Simulation summary

When cubic perovskite barium titanate is calculated with SevenNet-l3i5 (machine-learned potential), the VRH shear modulus G is 98.52 GPa, the Hill-averaged Young's modulus is 245.7 GPa, the elastic stiffness coefficient c11 is 272.5 GPa, the elastic stiffness coefficient c12 is 106.6 GPa, the elastic stiffness coefficient c44 is 110.5 GPa and the Voigt-Reuss-Hill Poisson ratio ν_VRH is 0.247. In the lab, it shows a Young's modulus of 120 GPa (cubic, ceramic, above Tc), a C11 of 214 GPa (cubic), a C12 of 140 GPa (cubic) and a C44 of 119 GPa (cubic). In the lab, BaTiO3 (P4mm) shows a Poisson's ratio of 0.31 (polycrystal). In the lab, BaTiO3 (tetragonal, P4mm) shows a shear modulus of 67 GPa (polycrystal, 293 K).

When BaAlSiH in P3m1 (+1% biaxial strain in the (0001) plane) is calculated with DFT-PBE (remark: without LO-TO splitting), the maximum zone-center phonon frequency (no LO-TO splitting) is 1245 cm-1.

We ran DFT-r2SCAN on ScInGa2O6 in P-3m1 and found that its ΔEf is -2.5 eV/atom.

When layered lithium cobalt oxide ([0001] axis strained uniaxially by +4.5%) is calculated with SevenNet-0 (machine-learned potential), the mean atomic volume is 8 Å^3/atom. Experimentally, unstrained LiCoO2 (R-3m) has a volume of 8.06 Å³/atom (diffraction).

When sodium niobate (NaNbO3) in Amm2 is calculated with DFT-PBEsol, the θD from the mean sound velocity is 467.1 K.

When ordered Ta1.5Nb1.5Sn in R32 is calculated with MACE-MPA-0 (machine-learned potential), the bulk modulus is 155 GPa.

We ran SevenNet-l3i5 (machine-learned potential) on InAlS3 in P6_3/mmc (under uniaxial strain of +1% in the [11-20] direction, other dimensions fixed) and found that its E(ε) − E(0) is 0.732 meV/atom and its uniaxial stress (+ tensile, − compressive) is 1.094 GPa.

We ran DFT-r2SCAN on SrPd2AsSb in I4mm and found that its mean atomic volume is 22 Å^3/atom.

When a two-dimensional structure of iron selenide (FeSe) (biaxial strain ε∥ = +3%) is calculated with DFT-PBEsol (remark: doubtful), the DOS near EF (about ±0.2 eV) is 0.622 states/eV per atom.

We ran DFT-PBEsol on Au3Ag3Sn2 in Pmm2 ([010] axis strained uniaxially by -1.6%) and found that its mean atomic volume is 19 Å^3/atom.

When B1 titanium carbide is calculated with GFN1-xTB (tight binding), the bulk modulus is 273 GPa. Experiment gives TiC (Fm-3m) a bulk modulus of 242 GPa (cubic, polycrystal, 293 K).

We ran DFT-PBE on Hf2Ge2TeO in P4mm and found that its DOS near EF (about ±0.2 eV) is 0.153 states/eV per atom.

When Hf2ZrSe5Te in Cm is calculated with PBE+D3(BJ) (remark: doubtful), the DOS near EF (about ±0.2 eV) is 0.117 states/eV per atom.

When LaPbAlTiO6 in F-43m ([001] axis strained uniaxially by +3%) is calculated with DFT-PBE, the calculated minimum vertical band gap is 2.655 eV.

When ordered Zr0.25Hf0.75O2 in C222 (under biaxial strain of -1% in the (010) plane) is calculated with DFT-PBEsol, the maximum first-shell bond length around oxygen is 2.152 Å and the strain perpendicular to the (010) plane is 1.332 %.

We ran DFT-PBE on ruthenium monosilicide (RuSi) in P2_13 (fixed CoSi cell) and found that its Voigt-Reuss-Hill Poisson ratio ν_VRH is 0.335, its aggregate compressional wave velocity VP is 8.887 km/s, its S-wave velocity of the polycrystalline material is 4.424 km/s and its θD from the mean sound velocity is 667.3 K.